## Nb2AsP (space group Pc), (010) surface, 14.3 Å film
PBEsol results
ionization energy: 4.1 eV

## 2H-CoAgO2, (11-20)-oriented surface, 4.3 Å thick film
r2SCAN results
ionization energy: 4.8 eV

## cubic MgO (space group Fm-3m), (001)-oriented surface, 12.6 Å thick film
PBE+D3(BJ) results
ionization energy: 5.3 eV
experimental value: MgO (Fm-3m): ionisation energy 6.7 eV (MIES)

## tetragonal AlInSb2 (space group I-42d), (110)-oriented surface, 6.7 Å thick film
HSE06@PBE results
ionization energy: 5.0 eV

## tetragonal CdMgTe2 (space group I-42d), (110)-oriented surface, 9.1 Å thick film
PBE+D3(BJ) results
ionization energy: 5.6 eV

## PtHfS4, isolated sheet
PBEsol results
ionization energy: 6.0 eV

## Na3As-type Na3Sb, (0001)-oriented surface, 9.5 Å thick film
r2SCAN results
ionization energy: 2.9 eV
experimental value: Na3Sb (P63/mmc): ionisation energy 3.1 eV (film, effective photoemission threshold of photocathode)

## wurtzite BP (space group P63mc), (11-20)-oriented surface, 7.9 Å thick film
RPBE results
ionization energy: 5.7 eV

## zinc-blende InSb, (110)-oriented surface, 4.7 Å thick film
revPBE results
ionization energy: 4.7 eV
experimental value: ionisation energy 4.77 eV (single crystal, (110) face, 300 K, p-type, 5e14 cm-3, photoelectric emission)

## orthorhombic Sb2Se3 (space group Pnma), isolated sheet, 1-layer-thick film
RPBE+D3 results
ionization energy: 4.9 eV
experimental value: Sb2Se3 (orthorhombic, Pbnm setting, Pnma): ionisation energy 5.13 eV ((100) face, XPS valence band edge and secondary electron cut-off)

## pyrite-type ZnSe2 (space group Pa-3), (110) surface, 9.0 Å film
LDA results
ionization energy: 5.4 eV

## orthorhombic Sc2YN3 (space group Immm), (010)-oriented surface, 9.4 Å thick film
PBE results
ionization energy: 3.3 eV

## ZrO2, (100)-oriented film, ~9 Å thick, outermost Zr replaced by Ti
BLYP results
ionization energy: 5.9 eV

## rhombohedral AlInP2 (space group R3m), (11-20)-oriented surface, 6.0 Å thick film
r2SCAN+rVV10 results
ionization energy: 5.7 eV

## rock-salt MgSe, (001)-oriented surface, 13.6 Å thick film
r2SCAN results
ionization energy: 5.5 eV

## trigonal HgCdTe2 (space group P3m1), (11-20)-oriented surface, 11.5 Å thick film
HSE06 results
ionization energy: 5.6 eV